Calculated properties

| formula | space group | case | theory | remark | result | experimental value |
|---|---|---|---|---|---|---|
| Na₂MnH₆ | Fm3̄m | - | DFT-PBEsol | - | formation energy -0.1 eV per atom | - |
| (110)-oriented chalcopyrite In₀.₅Ga₀.₅Sb surface | - | 11.2-Å-thick slab | hybrid DFT (HSE06) | - | mean distance to the nearest neighbour 2.695 Å; distance between the film's outermost nuclei 9.723 Å; shortest distance between two atoms 2.629 Å | - |
| U3Fe2PtGa3 | P-6 | - | DFT (LDA) | doubtful | formation energy -0.3 eV per atom | - |
| M-type gadolinium tantalate | - | - | HSEsol | - | calculated widest gap near the Fermi level 5.548 eV; calculated gap between filled and empty levels 5.548 eV; largest spin moment on one atom 6.935 μB | - |
| Ta2VC2 | R-3m | (11-20) surface, 6.1 Å film | r2SCAN+SOC | - | work function 3.6 eV | - |
| LuLi₂Ag₃ | P3̄m1 | - | hybrid DFT (HSE06) | - | calculated band gap 0.0 eV | - |
| KAlSeTe | I2₁2₁2₁ | - | DFT (r2SCAN) | - | electron effective mass 0.28 electron masses | - |
| RbNa₂TaSe₄ | I4̄2m | phosphorus replacing selenium (P_Se), 1-in-16 replacement | DFT-PBEsol | doubtful: the cells may differ in a second way, such as a distortion that only some of them made, so their differences needn't come from the stated change | substitution energy 2.4 eV | - |
| Fe3PtPdNi7 | Pmm2 | neutral Pd-on-Fe antisite (next to 10 Ni and 2 Pt), 48-atom cell | DFT (r2SCAN) | - | density of states within about 0.4 eV of the Fermi level 0.637 states/eV per atom; spin polarisation near the Fermi level -56.41 %; net spin moment of the cell 59.22 μB; largest spin moment on one atom 3.344 μB | - |
| Ag₂FeGeSe₄ | Pmn2₁ | neutral interstitial germanium (Geᵢ), 32-atom host supercell | DFT (r2SCAN) | - | net spin moment of the cell 0.012 μB; largest spin moment on one atom 3.290 μB | - |
| Cd2Zn3SeSTe3 | Cm | - | Stillinger-Weber (force field) | - | volume 27 Å³ per atom | - |
| ordered Zr₀.₂₅Ti₀.₇₅NiGe | P4̄3m | - | r2SCAN+rVV10 | - | formation energy -0.8 eV per atom | - |
| Ge₃C₂ | Imm2 | - | GFN1-xTB (tight binding) | - | calculated band gap 0.3 eV | - |
| (110)-oriented La₂AuCu surface | Pmn2₁ | 7.9-Å-thick slab | hybrid DFT (HSE06) | doubtful: it includes the strain energy of another functional's geometry | surface energy 0.9 J/m² | - |
| NbW | - | (010) film, slab thickness ca. 11 Å, Miller indices {100} in the underlying cubic lattice, Mo substitution at the outermost W positions | DFT-PBEsol | - | work function 4.0 eV | - |
| (001)-oriented NiAu₈ surface | I4/mmm | 4.0-Å-thick slab | DFT-PBEsol | - | surface energy 1.3 J/m² | - |
| ordered Al₀.₇₅Ga₀.₂₅Sb₀.₇₅As₀.₂₅ | R3m | - | PET-MAD-S 1.6 (machine-learned potential) | - | volume 28 Å³ per atom | - |
| zirconium diboride | P3̄m1 | molybdenum replacing zirconium (Mo_Zr), 1-in-18 replacement | DFT (r2SCAN) | - | density of states within about 0.4 eV of the Fermi level 0.149 states/eV per atom | - |
| Mg4La2IrCu | Amm2 | neutral Mg vacancy (next to 1 Cu, 2 Ir, 5 La and 4 Mg), 24-atom cell | BLYP | - | density of states within about 0.4 eV of the Fermi level 0.666 states/eV per atom | - |
| (112̄0)-oriented Ti₃VC₂Sb₂ surface | P3m1 | 6.4-Å-thick slab | DFT (LDA) | doubtful: it includes the strain energy of another functional's geometry | surface energy 2.1 J/m² | - |
| Sr2Ag4ZnSn3 | P-4m2 | neutral Ag vacancy (site 2 of 3), 30-atom cell, from the pure elements | DFT (r2SCAN) | - | formation energy 0.7 eV | - |
| zinc-blende magnesium telluride | - | hafnium replacing magnesium (Hf_Mg), 1-in-16 replacement | DFT (r2SCAN) | - | calculated widest gap near the Fermi level 2.454 eV; calculated gap between filled and empty levels 0.571 eV | undoped MgTe (F-43m): band gap = 3.6 eV |
| (100)-oriented Sr₂CuGe₂O₇ surface | P4̄2₁m | 4.1-Å-thick slab | r2SCAN+D3(BJ) | - | calculated band gap 1.5 eV | - |
| (112̄0)-oriented CaHgBr₂ surface | R3̄m | 10.4-Å-thick slab | HSE12s+SOC | doubtful: it includes the strain energy of another functional's geometry | surface energy 0.2 J/m² | - |
| MnCu₂O₅ | C2/m | neutral missing oxygen atom (v_O) (2-fold site), 32-atom host supercell | r2SCAN+rVV10 | - | density of states within about 0.4 eV of the Fermi level 0.339 states/eV per atom; spin polarisation near the Fermi level 20.30 %; net spin moment of the cell 5.266 μB; largest spin moment on one atom 2.203 μB | - |
| Ca₄S₃ | R3̄m | - | PET-OMat-S (machine-learned potential) | - | shear modulus (Hill average) 27.55 GPa; Young's modulus (Hill average) 67.56 GPa; elastic constant C11 81.21 GPa; elastic constant C12 22.77 GPa; elastic constant C13 20.70 GPa; elastic constant C33 79.15 GPa | - |
| Nb₁₄WRh | Cmmm | - | DFT (r2SCAN) | - | lattice constant a 6.516 Å; lattice constant b 9.338 Å; lattice constant c 9.211 Å | - |
| Zn₂CdTe₃ | Cmc2₁ | neutral cadmium-on-zinc antisite (Cd_Zn), 36-atom host supercell | DFT (r2SCAN) | - | mean outward shift of the defect site's first shell of neighbours 0.143 Å; largest shift of a host atom 0.147 Å | - |
| ScAsO₃ | R3m | neutral interstitial neon (Neᵢ), 35-atom host supercell | DFT (r2SCAN) | - | largest shift of a host atom 0.104 Å | - |
| (110)-oriented CaMgAuIn surface | Cmc2₁ | 8.2-Å-thick slab | DFT-PBEsol | - | surface energy 1.1 J/m² | - |
| La3ScO6 | Amm2 | (010) surface, 4.7 Å film | hybrid DFT (HSE06) | doubtful: the cell's symmetry or starting geometry may have kept it from a lower structure | calculated smallest direct gap 2.214 eV | - |
| (112̄0)-oriented CaPdCuZn surface | R3m | 6.4-Å-thick slab | DFT-PBEsol | - | surface energy 1.1 J/m² | - |